Computed values

Compound, Space group, System, Method, Remark, Result, experiment
C22H18B2, P21/c, at 4 GPa, r2SCAN+D3(BJ), -, CBM effective mass 1.42 m0, -
21H-silicon carbide, -, "(0001) biaxial strain, ε = +2%", SevenNet-0 (machine-learned potential), -, volume 10.8 Å³/atom, unstrained SiC (R3m): volume = 10.33 Å³/atom (diffraction)
Co₃Ge₄Ir, "C2/m, #12", -, HSE12s, -, volume 13.6 Å³/atom, -
Pt7Al, Fm-3m, +2% uniaxial strain along [111], DFT-PBEsol, -, volume 14.9 Å³/atom, -
Co₃MoRu₃Ta, "P4̄m2, #115", +2.25% shear deformation between [100] and [001], DFT-PBEsol, -, density of electronic states g(E) within roughly 0.2 eV on either side of the Fermi level 0.934 states/eV per atom; strain energy per atom 3.962 meV/atom; shearing stress 4.376 GPa, -
Ba3Bi2O7, I4/mmm, +1% biaxial strain in the (001) plane, WC, -, density of electronic states g(E) within roughly 0.4 eV on either side of the Fermi level 0.147 states/eV per atom, -
AuPdSn, "F4̄3m, #216", -, hybrid DFT (HSE06), doubtful: it includes the strain energy of another functional's geometry, ΔH_f -0.18 eV/atom, -
MnPd₃Zr₄, "P4/mmm, #123", -, PET-OMat-S (machine-learned potential), -, bulk modulus B_0 134 GPa, -
CaNi₅, "P6/mmm, #191", -, DFT (r2SCAN), -, magnetic moment 0.42 μB/atom, -
NbCr6Mo, P4/mmm, +3.38% shear strain between [100] and [001], PET-OMat-S (machine-learned potential), -, strain energy per atom 3.603 meV/atom; shearing stress 2.623 GPa, -
MgZnSnO4, Cm, -, DFT (r2SCAN), -, lowest photon energy hν with α ≥ 10 μm⁻¹ 4.156 eV; R(589 nm) 9.803 %; refractive index at 589 nm 1.912; optical constant k at λ = 589 nm 0.000; optical constant k at λ = 193 nm 0.475, -
Ag₃CoNi₄, "P4mm, #99", "(100) biaxial strain, ε = +1.5%", DFT (r2SCAN), -, magnetic moment 0.55 μB/atom, -